DFT results

[GGA-PBEsol] CoNbO4 (C2/m, no. 12): minimum nearest-neighbour distance = 1.789 angstrom
[LDA] (110) MgPb surface (P4/mmm, no. 123), 7.8 Å slab: work function = 4.15 eV
[LDA] CdCl2 (R-3m, no. 166), two-dimensional crystal, layer count 3: conduction band minimum below the vacuum level = 4.35 eV
[PET-OMat-S+D3(BJ) (machine-learned potential)] ordered InSe0.5S0.5 (Pm, no. 6), point defect Sb(S) (site 2 of 2), sublattice concentration 1/8: substitutional energy = 1.93 eV
[GGA-PBE] GaBAs2 (R3m, no. 160), point defect V(Ga)^0, periodic cell with 28 atoms (remark: doubtful): total magnetization of the cell = 0.208 μB, largest local magnetic moment (spin contribution) = 0.016 μB
[LDA] Janus SnSSe (P3m1, no. 156), two-dimensional crystal, layer count 1 (remark: doubtful): E_vac − E_VBM = 6.09 eV
[GGA-PBE] rutile MoO2: volume = 11.6 Å³ per atom [measured: volume = 11.02 Å³/atom (diffraction)]
[GGA-PBEsol] (110) CsTlClI surface (P4mm, no. 99), 3.4 Å slab: conduction band minimum below the vacuum level = 2.03 eV
[LDA] (100) ordered Al0.4Ga0.6P surface (I-4m2, no. 119), 3.9 Å slab (remark: doubtful: it includes the strain energy of another functional's geometry): specific surface energy = 0.83 J m⁻²
[GGA-PBE] Si3GeSn2 (P3m1), (11-20) surface, 6.3 Å film, hydrogen-capped: conduction band minimum below the vacuum level = 3.33 eV
[GGA-PBE] Li2TaSbO6 (R-3) (remark: without LO-TO splitting): highest-frequency Γ mode without LO–TO splitting = 823 cm-1
[GGA-PBEsol] (010) ordered Cd0.5Zn0.5Se surface (Cm, no. 8), 10.3 Å slab: mean nearest-neighbour distance = 2.460 angstrom, film thickness (nucleus to nucleus) = 8.818 angstrom, minimum nearest-neighbour distance = 2.367 angstrom
[PBE+D3(BJ)] BeF2 (P6222), (10-11) surface, 10.0 Å film: E_vac − E_VBM = 8.88 eV
[GGA-PBEsol] (010) TiTaAl6 surface (C2/m, no. 12), 5.7 Å slab: mean nearest-neighbour distance = 2.688 angstrom, film thickness (nucleus to nucleus) = 3.921 angstrom, minimum nearest-neighbour distance = 2.665 angstrom
[PBE+D3(BJ)] ordered GaSe0.5S0.5 (P-3m1, no. 164), two-dimensional crystal, layer count 4: E_vac − E_VBM = 5.57 eV
[GGA-PBE] GeSi2N4 (Cc, no. 9): a-axis length = 6.577 angstrom, unit cell dimension b = 9.393 angstrom, c lattice constant = 5.722 angstrom